Formula; Symmetry; System; measured; Method; Remark; Result
VSi2 (vanadium silicide); P6_222; (11-22) slab, outer planes as cut: VSi2/VSi2/VSi/Si at depths of 0.0/0.3/1.5/1.6 Å; VSi2 (P6422): work function = 4.63 eV (photoemission in ultrahigh vacuum); RPBE//rev-vdW-DF2; not checked against measurements; vacuum work function 4.25 eV
the gas-phase dissociative ionization e⁻ + PtBr2(CO) → PtBr(CO) + Br⁺ + 2 e⁻; -; -; -; B2GP-PLYP-D3(BJ)//ωB97X-D3(BJ); "not checked against measurements; includes a large, rough spin-orbit shift"; 0 K thermochemical threshold energy 13.91 eV
GaN(10-10) fully covered with Ga-NH2 and N-H groups (one NH2 per top Ga, one H per top N); -; "Cl atom (in ClMoO2; bonded to Mo) of the adsorbed product of the step N-H* + MoO2Cl2 → N-MoO2Cl* + HCl, areal coverage of 1.01 per square nanometer"; -; r2SCAN ΔSCF on r2SCAN+rVV10 geometries; "its lab check passed, but had no case like this; the product may have lower forms"; Cl 2p3/2 core-electron binding energy (CEBE) from the adsorbate-free substrate's vacuum level on a scale anchored to one measured line 202.53 eV
a-InGaZnO (In:Ga:Zn = 3:1:2); -; "In atom (with a share of the trapped electrons; neighbours O at 2.05, 2.18, 2.23 and 2.25 Å; nearest metal In at 2.88 Å; 5.35 Å from the defect) at interstitial H (charge -1; as a hydroxyl; nearest metals Zn at 2.3 Å, Zn at 2.5 Å, In at 2.8 Å, In at 2.8 Å and Zn at 2.9 Å)"; -; r2SCAN ΔSCF; "not checked against measurements; a learned potential made the glass; it may ionize in a larger cell; metals trap two of the electrons, and in HSE06 such forms are almost never as stable as charge +1; without the cell's charged background, about 0.2 eV higher per unit of positive charge"; indium 3d core-level binding energy minus its mean value in the film without defects -0.74 eV
ordered Hf0.5Zr0.5O2; P-1; Au substitutional on Zr (Au_Zr), chemically ordered alloy; -; DD-RSH-CAM; -; "shortest Au–O bond length, q = +1 1.93 angstrom; Au off-site displacement, q = +1 0.29 angstrom; shortest Au–O bond length, q = -1 1.93 angstrom; Au off-site displacement, q = -1 0.80 angstrom; shortest Au–O bond length, q = -2 2.05 angstrom; Au off-site displacement, q = -2 0.68 angstrom"
Al at the Σ = 9 (221)[1-10] symmetric tilt grain boundary in bcc Mo; -; on Mo sites, solute coverage 1.12 atoms/nm²; -; PBEsol + Landauer transport; "the same calculation in r2SCAN missed its lab check on pure metals' clean boundaries; may not be converged"; "solute-induced increase in specific grain boundary resistance -0.020 fΩ m²; ASR (area-specific resistance) 0.826 fΩ m²; ⟨R⟩, average electron reflection probability 50.6 %; G/A (Landauer) 0.6121 ×10¹⁵ S/m²"
acetylacetone (enol) adsorbed on fluorinated rutile SnO2(110), with 4.7 terminal F and 4.7 bridging F per nm²; -; adsorbed as the whole molecule, 0.78 per square nanometre; -; ωB97M-V//r2SCAN+rVV10; "not checked against measurements; depends on the slab's thickness"; adsorption energy E_ads (negative = exothermic) -1.02 eV
SiBr3N(CH3)2* dissociation to SiBr2N(CH3)2* + Br* over Si-terminated TiSi(210) (lattice constants b < c < a); -; -; -; RPBE//rev-vdW-DF2; "the saddle is mainly another motion than the bond's breaking; the reactant is unbound in this method, so this means little"; ETS − EIS, with the adsorbed reactant as initial state 0.59 eV
MgO(100) (clean surface); -; "etch step *OH + *OH → *O + H2O(g) (H2O forming from OH and a neighbouring OH; once the site has reacted with 2 HF), in-plane cell area of 1.41 nm²"; -; r2SCAN+rVV10; "the initial surface may have a lower form; the saddle covers only a later part of the step"; zero-point correction to the activation barrier -0.03 eV
second transition state for Ga–P bond cleavage in Ga(OH)2(H2O)-PH2 (GaP cluster model) by HF in aqueous solution; -; "1 further explicit water, etchant at 1 mol/L, a path on which the metal first binds the new group; at this point: 3 H transfers"; -; ωB97M-V/SMD//B3LYP-D4; -; "Ga-P WBO (bond to leaving group) 0.77; intrinsic atomic orbital partial charge on the central gallium atom 1.21 e; IAO charge q(P) of the leaving atom -0.01 e"
protolytic elimination of HBr from MoO2Br2 + CH3OH to form MoO2(CH3O)Br in the gas phase; -; -; -; ωB97X-D3(BJ); -; "activation entropy at 298 K and 1 bar relative to the separated reactants on the singlet surface -157.8 J/(mol K); zero-point energy correction to the activation enthalpy from separated reactants (singlet pathway) -10.7 kJ/mol"
P_i at the Σ9(114)[1-10] STGB in bcc W; -; 1 P per 0.21 nm² of GB, tension ⊥ GB, 0 K, fixed lateral cell, 34-site bicrystal, min. lateral size 4.5 Å, GB–GB distance 13 Å, ε = 0 at the clean bicrystal's length; -; DFT-r2SCAN; not fully relaxed; "centre-to-nearest-nucleus radius of the biggest void at 15% elongation 2.9 angstrom; largest lateral slip between neighbouring atoms (at 15% strain) 1.2 Å"
isolated neutral Br–Lu atom pair; -; head-on approach along the lowest potential curve found, at the stated c.m. energy; -; scalar-relativistic r2SCAN; not checked against measurements; "classical turning point at 1000 eV 0.673 angstrom; classical turning point at 3000 eV 0.4967 angstrom"
gas-phase dissociative ionization e⁻ + SnCl3(NMe2) → SnCl2(NMe2)⁺ + Cl + 2 e⁻; -; -; -; ωB97M-V//ωB97X-D3(BJ); not checked against measurements; 0 K thermochemical threshold energy 11.28 eV
Nb; Im-3m; Sb substituting for Nb at the (112) coherent twin boundary, after in-plane rigid-body translation from the ideal configuration; -; PBEsol on r2SCAN geometries; "not checked against measurements; the reference site may not be converged"; E_seg at the site nearest the fault plane, negative for binding -0.070 eV
gas-phase reaction Hf(MeCp)2(CH3)2 + Si(NH2)4 → Hf(MeCp)2(CH3)(NH2) + Si(CH3)(NH2)3; -; "second reactant: a molecular model of an amino group; surface modeled: silicon nitride"; -; transition-state theory with Eckart tunneling on r2SCAN-D4//ωB97X-D3(BJ); "not checked against measurements; another of the model's groups binds in the highest saddle, which may lie too low; part of the path wasn't followed, so the barrier may be higher"; "log10 of the high-pressure-limit rate constant (cm³ molecule⁻¹ s⁻¹) at 100 °C -31.1; log10 of the high-pressure-limit rate constant (cm³ molecule⁻¹ s⁻¹) at 200 °C -28.2; log10 of the high-pressure-limit rate constant (cm³ molecule⁻¹ s⁻¹) at 300 °C -26.2; log10 of the high-pressure-limit rate constant (cm³ molecule⁻¹ s⁻¹) at 400 °C -24.9"
layer of atomic F on the Pt(111) surface; -; θ_F = 10.6 atoms/nm²; -; r2SCAN+rVV10 on rescaled rev-vdW-DF2 geometries; the same calculation in rev-vdW-DF2 missed its lab check on pure metals; mean adsorption energy per F atom (F taken from gaseous HF minus ½ H2, negative if exothermic) 0.77 eV
the product complex of the gas-phase ligand exchange BBr3 + Zn(C2H5)2 → BBr2CH2CH3 + Zn(C2H5)Br; -; singlet; -; PBE0-D3(BJ)//ωB97X-D3(BJ); not checked against measurements; relative enthalpy at 298 K (vs. separated reactants) -175.4 kJ/mol
the gas-phase protolysis HfCl4 + HI → HfCl3I + HCl; -; -; -; ωB97X-D3(BJ); -; "Hf–Cl bond distance (reacting bond, first reactant) 2.31 angstrom; Mayer bond order of the first reactant's reacting hafnium–chlorine bond 1.17; Hirshfeld charge of Hf in the first reactant 0.66 e; length of the reacting H–I bond in the second reactant 1.61 angstrom; H–I Mayer bond order in the second reactant (reacting bond) 0.99"
free-standing (001) slab of polar orthorhombic (Pca21) HfO2 with 2 cation layers; -; polar axis [001], adsorbed F⁻ on the + face and O → F on the − face, 1 each per 26 Å², faces named by the polarization before relaxation; -; HSE06 on r2SCAN+rVV10 geometries; "not checked against measurements; the film left that phase as it relaxed, and what it became depends on the search"; "excess energy normalised to surface area, averaged over both sides, taking the crystal and free HF and H2O at 0 K as zero 0.817 J/m2; total energy referenced to the monoclinic (P21/c) bulk crystal and isolated HF and H2O at T = 0 K 740.8 meV per cation; vacuum level offset ΔE_vac (positive polar face minus negative polar face) 1.05 eV"
Ga-Zn-O in the amorphous phase (Ga:Zn at. ratio 1:1); -; "Zn atom (bonded to 4 O; 3.27 Å from the defect) at interstitial H (charge -1; as H on metal; nearest metals Zn at 1.6 Å, Zn at 1.9 Å, Ga at 2.2 Å, Ga at 3.0 Å and Ga at 3.1 Å)"; -; DFT-r2SCAN; "such values missed their lab check; a learned potential made the glass; usually not the lowest form at this charge"; "C_Q(⁶⁷Zn) 10.2 MHz; asymmetry parameter of the nuclear quadrupole interaction 0.23"
3C-SiC; F-43m; Fe on C's site, charge +2, 2 unpaired electrons, Fe relaxed off the site, like an interstitial beside a vacancy; -; DFT-HSE06; from a small supercell, whose images affect the defect strongly; "d(Fe–Si) for the 3 closest Si neighboring Fe or its starting site 2.15 angstrom; spring constant for stretching between iron and each of the 3 closest silicon atoms adjacent to it or to its initial position 12.5 eV/Å²; d(Fe–C) for the 3 closest C neighboring Fe or its starting site 2.29 angstrom; spring constant for stretching between iron and each of the 3 closest carbon atoms adjacent to it or to its initial position 2.3 eV/Å²; iron–silicon separation for the 4th closest Si in the combined coordination environment of Fe and its unrelaxed site 2.80 angstrom; k_stretch(Fe–Si) for the 4th closest Si to Fe among those adjacent to it or to its initial site -0.8 eV/Å²"
Sn_Zn-H complex near the a-Al2O3/a-InGaZn4O7 interface; -; a-InGaZn4O7 side of interface 1, d = 2.3 Å; -; HISS; "one site in one model; not checked against measurements"; passivation energy with respect to molecular H2 for EF at midgap of amorphous InGaZn4O7 (exothermic < 0) -1.19 eV
MoSe2 (5 ML, layer sequence AbA CaC AbA CaC AbA); -; registry given bottom first, anions in caps; -; DFT (LDA); "not checked against measurements; the LDA lacks long-range dispersion"; interlayer binding energy per unit area per interface 12.84 meV/Å^2
bare, unpassivated (110) RuAl; -; "surface Al atom (bonded to 6 Ru and 4 Al, and to As of the adsorbate; level with the adsorbate-free surface's top heavy atom) beside reacted AsH3 (split into AsH (on Al and Ru) and 2 × H (on Ru)), areal coverage of 1.00 per square nanometer"; -; RPBE ΔSCF on r2SCAN+rVV10 geometries; "its lab check passed, but had no case like this; its calibration, in a metal, may not carry over; other products may be lower"; Al 2p3/2 core-electron binding energy (CEBE) from EF on a scale anchored to one measured line 72.12 eV
a-InGaZnO (In:Ga:Zn = 1:2:1); -; "O atom (bonded to 3 Ga; 2.96 Å from the defect) at interstitial H (charge -1; as a hydroxyl; nearest metals Zn at 2.5 Å, Zn at 2.5 Å, Zn at 2.5 Å, Ga at 3.2 Å and Ga at 3.2 Å)"; -; DFT-r2SCAN; "such values missed their lab check; a learned potential made the glass; metals trap two of the electrons, and in HSE06 such forms are almost never as stable as charge +1; includes a lasting rearrangement of the glass"; "¹⁷O quadrupolar coupling constant C_Q 5.57 MHz; asymmetry parameter of the nuclear quadrupole interaction 0.45"
Si–C bond cleavage by aqueous F⁻ in the low-k organosilicate cluster model SiF3-CH3; -; 3 added explicit waters, c(etchant) = 1 mol/L, along the associative path; -; PBE0-D3(BJ)/SMD//B3LYP-D4; "this method missed its lab check; the change with temperature is unreliable"; log10 of the per-bond transition state theory rate in s⁻¹ at 80 °C in 1 M etchant -7.4
NH2/NH-terminated amorphous Si3N4 (4.3 NH2/nm², 4.3 NH/nm²); -; "reaction [C5H7O2]* + HfCp2Me2 → Me* + [C5H7O2]Hf(C5H5)2Me (HfCp2Me2 = bis(cyclopentadienyl)dimethylhafnium) at a full inhibitor layer of acetylacetone (enol) (bound by Hacac + NH2* → C5H7O2* + NH3; 3.4 per nm²), 10 Pa gas pressure, 1.16 nm² cell"; -; transition-state theory on optB88-vdW//r2SCAN+rVV10; "not checked against measurements; from a constrained structure, not a true saddle; its edge-sharing tetrahedra may be unusually reactive; one patch of a glass that a learned potential made; the final products' energy is unknown; the slab has a lower form; with estimated vibrations"; "log10 of the site-normalized net reaction rate in s⁻¹ at 150 °C, with competing channels neglected -54.7; log10 of the site-normalized net reaction rate in s⁻¹ at 250 °C, with competing channels neglected -44.9; log10 of the site-normalized net reaction rate in s⁻¹ at 350 °C, with competing channels neglected -38.1"
pristine α-Al2O3(0001); -; ordered monolayer of the thiol C12H26S (R-SH → RS* + H*, R = dodecyl, H* on a surface anion), 2.56 × 10¹⁴ molecules/cm², 1 per cell; -; rev-vdW-DF2; -; "number of gauche dihedrals in the tail chains 0 per cell; mean number of adsorbate–substrate bonds 1 per molecule; S(molecule)–Al(surface) bond length 2.21 angstrom"
bare, unpassivated (110) NiAl; -; "Cl atom (in Cl4W; bonded to W, and to Al of the surface; one of 4 alike) of reacted WCl6 (split into Cl4W (on Al and Ni) and 2 × Cl (on Al and Ni)), areal coverage of 1.08 per square nanometer"; -; PBEsol ΔSCF on r2SCAN+rVV10 geometries; "not checked against measurements; other products may be lower"; ΔBE(Cl 2p3/2) vs. Cl bonded to W in WCl6(g) (adsorbate-free surface work function Φ added) -1.95 eV
polar orthorhombic (Pca21) HfO2 with Y on 6.25% of the cation sites and F on 3.12% of the anion sites; -; stress-free, one quasi-random Hf30Y2O62F2 cell; -; HSE06 on r2SCAN+rVV10 geometries; not checked against measurements; calculated electronic band gap (counting any defect levels) 6.11 eV
amorphous SiO2 with 4.1 Si-CH3 per nm²; -; etch step (*O)3Si(CH3) + HCl(g) → (*O)3SiCl + CH4(g) (HCl replacing CH3), at the Si that starts bonded to O at 1.62, O at 1.64, O at 1.67 and C at 1.85 Å, whose 1.85 Å bond breaks, 1.45 nm² cell; -; r2SCAN+rVV10; "one patch of a glass that a learned potential made; one site of one small amorphous model; charges from the smooth valence density"; "transition-state Bader charge q of the reacting silicon atom 3.12 e; transition-state Bader charge q of the reacting carbon atom -0.55 e; transition-state Bader charge q of the reacting chlorine atom -0.66 e; transition-state Bader charge q of the reacting hydrogen atom 0.19 e"